First-principles data

The (31-3) surface of YIn3N4 (Cm) was studied in r2SCAN, where its surface energy γ equals 1.38 J m⁻².

The (100) face of cubic Hf$_2$TaN$_4$ (Fd$\bar{3}$m) was studied in the study of adsorption in BEEF-vdW (on RPBE's structures), where its BEEF-vdW ensemble spread of the H* binding energy equals 0.21 eV.

Within HSE06, rhombohedral perovskite LaGaO$_3$ is found to have a calculated band gap E$_g$ of 5.47 eV. When LaGaO3 (orthorhombic perovskite, Pnma) is measured, the band gap is 4.4 eV.

Within r2SCAN, trigonal Hf$_{20}$VAg$_3$Sn$_{12}$ (P$\bar{3}$1m) is found to have a mass density of 11.88 g/cm^3, an energy above the convex hull of competing phases of 54 meV/atom, a crystal binding energy relative to isolated atoms of 5.35 eV per atom and a density of states at the Fermi energy of 0.64 per eV per atom.

Within HSE06, triclinic La$_{12}$Ga$_{20}$O$_{47}$Se (P1) is found to have a heat of formation of -2.55 eV per atom.

Within optB86b-vdW, the (001) face of tetragonal Ti$_3$Te$_2$ (I4/mmm) is found to have a surface energy γ of 0.25 J m⁻².

monoclinic Ag$_{11}$CrV$_{12}$F$_{72}$ (C2/m) was studied in HSE06, where its calculated band gap E$_g$ equals 0.10 eV.

Within r2SCAN+rVV10, against HSE06's band edges, interstitial Co in ReTe2 (P-1) is found to have an acceptor energy level E$_A$ measured from the top of the valence band of 0.82 eV and an ionization energy of the deepest defect level, measured from the nearer band edge of 0.05 eV.

orthorhombic Ba$_2$ZnO$_3$ (Pnma) was studied in r2SCAN+U, scaled to measurement (remark: relaxed in a mixed state, so perhaps too high), where its r²SCAN+U emission energy E$_{em}$ of Mn²⁺ equals 2.15 eV.

Within r2SCAN, tetragonal Ni$_5$Pd$_3$ (P4/mmm) (remark: the magnetic order is undecided) is found to have a magnetization M of 0.56 Bohr magnetons per atom.

orthorhombic ordered CdTe$_{0.5}$S$_{0.5}$ (Pna2$_1$) was studied in r2SCAN+rVV10, where its mass density equals 5.42 g/cm^3, its energy above the convex hull of competing phases equals 16 meV/atom and its crystal binding energy relative to isolated atoms equals 2.70 eV per atom.

Within r2SCAN, cubic Ca$_{48}$TiGe$_7$O$_{64}$ (Fm$\bar{3}$m) is found to have a mass density of 3.50 g/cm^3, an energy above the convex hull of competing phases of 63 meV/atom and a crystal binding energy relative to isolated atoms of 5.61 eV per atom.

Within r2SCAN+U, triclinic Li$_{12}$ZnFe$_3$(HPO$_4$)$_4$(PO$_4$)$_4$ (P$\bar{1}$) is found to have a K$_0$ of 79 GPa.

Within r2SCAN+rVV10, Ag2CdSiS4 (I-42m) is found to have a magnetization M of 0.00 Bohr magnetons per atom.

Within QSGW, orthorhombic PdS2 (Pbca) is found to have a calculated band gap E$_g$ of 1.02 eV. In the lab, it shows a band gap of 0.7 eV.

Within a hydrogen-like model (on r2SCAN+rVV10's band mass), Cd$_\text{Ga}$ in 4H-GaSe (remark: a hydrogen-like estimate) is found to have an acceptor energy level E$_A$ measured from the top of the valence band of 0.06 eV and an ionization energy of the deepest defect level, measured from the nearer band edge of 0.06 eV.

rhombohedral LaHfN$_2$ (R$\bar{3}$m) was studied in r2SCAN, where its cell volume per atom equals 14.3 Å³ per atom.

Ti5As3 (Pnma) was studied in r2SCAN+rVV10, where its elongation of the Wulff shape equals 1.09, its flatness of the equilibrium crystal shape equals 1.08, its area fraction of the dominant facet family in the Wulff shape equals 26 %, its average surface energy of the equilibrium crystal shape equals 1.719 J m⁻², its 5 nm particle formation energy equals -0.790 eV per atom and its ECS sphericity equals 0.95.

Within r2SCAN, the (111) face of orthorhombic Ba$_2$CaPd$_3$O$_6$ (Fmmm) is found to have a surface energy γ of 0.95 J m⁻².

Within the study of a defect (r2SCAN+rVV10, along one configuration coordinate), Sn$_\text{Sb}$ in rhombohedral ScSb$_3$Te$_6$ (R$\bar{3}$m) is found to have a width of the acceptor-related luminescence band at room temperature of 0.16 eV.

The (311) face of monoclinic Fe$_3$Sn$_4$ (C2/m) was studied in RPBE, where its E$_{vac}$ − E$_F$ equals 4.10 eV.

trigonal Mg$_4$Sb$_2$O$_9$ (P$\bar{3}$c1) was studied in r2SCAN, where its magnetization M equals 0.00 Bohr magnetons per atom.

Within r2SCAN+rVV10, monoclinic LaMg$_3$Ir (P2$_1$/m) is found to have a heat of formation of -0.34 eV per atom.

Within r2SCAN+rVV10, triclinic Cd$_{31}$Be$_8$TaTe$_{40}$ (P1) (remark: the magnetic order is undecided) is found to have a largest local moment of 1.51 Bohr magnetons, a μ_0M_s of 0.01 T and an energy advantage of parallel spin alignment over the best alternative arrangement of 0.0 meV per magnetic atom.